First-principles data

According to GGA-PBE, NbC (space group P6_3/mmc) (cell parameters taken from NbN) has a bulk modulus B of 353 GPa. Experimentally, NbC (Fm-3m) has a bulk modulus of 307 GPa (initial value from lattice parameter compression, shock-based marker pressure scale, high-pressure X-ray diffraction). According to GGA-PBE, Ti3Al (space group P6_3/mmc) has an atomic volume of 16.7 Å³ per atom. When it is measured, the volume is 16.72 Å³/atom (300 K, diffraction). According to SevenNet-0+D3(BJ) (machine-learned potential), GaAlAsSb (space group Pmm2) (-3% biaxial strain in the (001) plane) (remark: without LO-TO splitting) has a top zone-centre optical mode of 323 1/cm. According to rev-vdW-DF2, SiCl3 (space group C2/m) has a lowest zone-centre optic mode frequency (negative when imaginary) of 26.93 1/cm.